Simulation summary

With PBEsol+DMFT at 600 K with a fixed double counting, we obtain for AgNiPd₃Se₄ [P2₁] (double counting: fixed, bands: pbesol, kelvin: 600) a magnetic-ion character at the poorer band edge in DMFT, set to 0 if gapless or if a wide band determines the gap of 0.00 %.
Calculations on YNb3O6 [R32] with HSE06 hybrid DFT yield a calculated minimum direct band gap of 2.33 eV.
Calculations on Mn₃CoSb₅ [P3m1] with r2SCAN+rVV10 yield a density ρ of 7.21 g cm⁻³, an E_hull (compound itself excluded from the hull) of 36 meV per atom, a cohesive energy E_c of 3.44 eV per atom and a density of states at the Fermi energy of 0.34 per eV per atom.
Calculations on Ga₂VO₄ [Imma] with r2SCAN+U+rVV10 yield a mean atomic volume of 10.4 A^3/atom.
With HSE06 hybrid DFT, we obtain for AlSb a calculated minimum direct band gap of 2.24 eV. Experiment gives it a smallest direct gap of 2.3 eV (zincblende, 295 K, critical point E0, electroreflectance).
With r2SCAN+rVV10, we obtain for LiCrTe₂ [Fd3̄m] a largest atomic magnetic moment of 3.20 μB, a magnetization of 0.38 T and an E(lowest non-FM order) − E(FM) of 11 meV per magnetic atom. When LiCrTe2 (P-3m1) is measured, the ordered moment is 3.09 μB (for Cr, 1.8 K, neutron powder diffraction).
With r2SCAN meta-GGA, we obtain for SrPdSi [P2₁3] a shear elastic modulus of 25 GPa and an elastic modulus of 68 GPa.
With r2SCAN+U, we obtain for La2TbTiO6 [Pmc21] a density ρ of 6.82 g cm⁻³ and an E_hull (compound itself excluded from the hull) of 33 meV per atom.
With r2SCAN+rVV10, we obtain for Sc₂O₂Se [P3̄m1] a magnetization M of 0.00 μ_B/atom.
Calculations on Y2GaP3 [Imm2] (no spin) with r2SCAN+rVV10 yield a mean atomic volume of 22.1 A^3/atom.
Calculations on Zn₂OSe [P2₁] (nonmagnetic calculation) with r2SCAN+rVV10 yield a calculated band gap E_g of 1.35 eV.
Calculations on MgGa₂GeO₆ [C2/c] with r2SCAN meta-GGA yield a mean atomic volume of 10.6 A^3/atom.
Calculations on TiMoSi₂ [Pmc2₁] (nonmagnetic calculation) with r2SCAN meta-GGA yield a ΔE_f of -0.58 eV per atom.
With r2SCAN meta-GGA, we obtain for the (101̄) face of Fe₇As₁₇ [C2/m] a work function of 4.94 eV.
With HSE06 hybrid DFT, we obtain for Yb₂MnFeO₆ [P2₁/c] a calculated minimum direct band gap of 1.05 eV.
Calculations on Cs₂ZnSn [Cmcm] with HSE06 hybrid DFT yield a calculated band gap E_g of 1.06 eV.
Calculations on Cu₂ZnMnIn₂O₆ [Pm] (start: r²SCAN+U) with G0W0 from r2SCAN+U with spin-orbit coupling yield a QP band gap E_g (G0W0 on r2SCAN+U, with SOC) of 1.46 eV and a spin splitting of the conduction band edge (G0W0 on r2SCAN+U with SOC) of 0.00 eV.
With r2SCAN meta-GGA, we obtain for Nb₅Co₃ [Cmmm] a largest atomic magnetic moment of 1.64 μB, a magnetization of 0.43 T, an unsigned degree of spin polarisation at E_F of 46 % and an E(lowest non-FM order) − E(FM) of 21.5 meV per magnetic atom.
With r2SCAN meta-GGA, we obtain for ZnGeF₄ [P2₁/c] a mean atomic volume of 14.0 A^3/atom.
With DFT (PBEsol), we obtain for Hf₃VRu₈Ge₄ [Pm3̄m] a magnetization M of 0.06 μ_B/atom.
With r2SCAN meta-GGA, we obtain for In₃Ge₂ [P2₁/m] a mean atomic volume of 25.8 A^3/atom.
With r2SCAN+rVV10, we obtain for YCuNiS₄ [P2/m] a largest atomic magnetic moment of 1.28 μB, a magnetization of 0.00 T, an unsigned degree of spin polarisation at E_F of 0.00 % and an E(lowest non-FM order) − E(FM) of -94 meV per magnetic atom.
Calculations on V₃O₅ [Cc] with r2SCAN+U yield a shear elastic modulus of 93 GPa and an elastic modulus of 243 GPa.
Calculations on Ru₂VO₆ [C2/m] with r2SCAN+U yield a mean atomic volume of 10.0 A^3/atom.